First-principles data

compound  symmetry  system  theory  remark  result  lab value
MgRh2Sb  Fm-3m, #225  -  r2SCAN  -  cell volume per atom 15.7 Å³/atom  -
Ni6O7  P-1, #2  -  r²SCAN+U  -  magnetization M 0.00 μB per atom  -
NiAs-type PtBi  P63/mmc  (21-30) surface  r2SCAN  -  surface energy σ 0.71 J/m²  -
D019 GeMn3  -  (20-21) surface  r2SCAN  -  surface energy σ 1.32 J/m²  -
zirconium oxide sulfide (ZrOS)  P213, #198  -  r2SCAN  -  magnetization M 0.00 μB per atom  -
SrPbTi2O6  I4mm  -  r2SCAN  -  formation enthalpy -3.00 eV atom⁻¹  -
dichromium boride (Cr2B)  I4/mcm, #140  -  r2SCAN  -  cell volume per atom 9.2 Å³/atom  volume = 9.67 Å³/atom (diffraction)
C2TiZr2  C2/m, #12  -  r2SCAN  -  B_0 163 GPa  -
ordered CuIn0.5Ga0.5Te2  I-4, #82  -  r2SCAN  -  shear modulus G 25 GPa; E-modulus 64 GPa  -
TiV3O9  Cc  -  r²SCAN+U  -  E(lowest non-altermagnetic order) − E(lowest altermagnetic order) -3.0 meV per magnetic atom  -
K2NaSb  P63/mmc, #194  -  r2SCAN  -  crystal density 2.47 g/cm^3; energy relative to competing phases -15 meV per atom; cohesive energy E_c 1.92 eV atom⁻¹  -
BTa4Zn  P4/mcc, #124  -  r2SCAN  -  theoretical energy band gap 0.00 eV  -
ordered MgGeAs1.5P0.5  C2, #5  -  r2SCAN  -  crystal density 3.89 g/cm^3; energy relative to competing phases 12 meV per atom; cohesive energy E_c 3.26 eV atom⁻¹  -
Mg4HgS5  R3m  -  r2SCAN  -  crystal density 3.26 g/cm^3; energy relative to competing phases 38 meV per atom; cohesive energy E_c 3.56 eV atom⁻¹  -
BeCdSn2P4  I-4  -  a photovoltaic cell's simulation (drift-diffusion, with HSE06's gap and AMSET on r²SCAN's bands)  -  PCE under a 520 nm laser 40.6 %; J–V curve fill factor at a laser wavelength of 520 nm 85 %; zero-bias spectral responsivity (SR) at a laser wavelength of 520 nm 418 mA/W; V_oc under 520 nm laser irradiation 1.15 V  -
AlCuSe4Zn2  Cm, #8  -  r2SCAN  -  magnetization M 0.00 μB per atom  -
Fe6Ga  R-3m, #166  (01-12) surface  r2SCAN  -  surface energy σ 2.36 J/m²  -
ordered CuGa0.5Al0.5S2  I-4, #82  -  derived from DFT (r²SCAN)  -  band gap of the r2SCAN starting point for G0W0 1.68 eV  -
BaBi2InLi  I-4m2, #119  -  the RPA on the volume (on r²SCAN's orbitals)  -  V_RPA 30.99 Å³/atom  -
Nd10In3Te3  P-62m  -  r2SCAN  -  formation enthalpy -0.89 eV atom⁻¹  -
Ruddlesden-Popper Sr2ZrO4  I4/mmm  -  r²SCAN+rVV10  -  B_0 132 GPa  -
GaSbTe  Pnma, #62  (001) surface  r²SCAN+rVV10  -  surface energy σ 0.16 J/m²  -
La2MgMnO6  R-3, #148  (11-23) surface  r2SCAN  -  surface energy σ 1.57 J/m²  -
CoMn3Si4  R3, #146  -  r2SCAN  not an altermagnet  current spin polarization along the optimal direction 0.00 %; largest altermagnetic splitting between spin-up and spin-down bands 0.00 eV; avg. altermagnetic splitting ΔE_avg 0.000 eV  -
SiSnTe3  P-31m, #162  -  the RPA on a reaction (on r²SCAN's orbitals)  -  RPA-calculated energy liberated on incorporation of O2 8.81 eV per molecule  -
YRhGe2  Immm  -  r2SCAN  -  B_0 122 GPa  -
zircon-type scandium orthovanadate  I41/amd, #141  (100) surface  r2SCAN  -  ionization potential (IP) 7.88 eV  -
NiSiTa  Pnma, #62  -  the RPA on formation and cohesion (on r²SCAN's orbitals)  -  cohesive energy E_coh from ACFDT-RPA 6.23 eV atom⁻¹; RPA-calculated E_form -0.636 eV atom⁻¹  -
α-manganese(II) molybdate  -  -  a test of r²SCAN+U's magnetic order (no splitting calculated)  not an altermagnet  HSE06 mean altermagnetic band splitting 0.000 eV  -
Al2As2CaO7  R32, #155  -  HSE06  -  theoretical direct gap E_g^dir 5.66 eV; theoretical fundamental gap including spin–orbit effects 5.53 eV  -
FeSiV2  Ama2, #40  -  r2SCAN  -  B_0 176 GPa  -
ZnTiF6  R-3  -  r2SCAN  -  theoretical direct gap E_g^dir 4.65 eV  -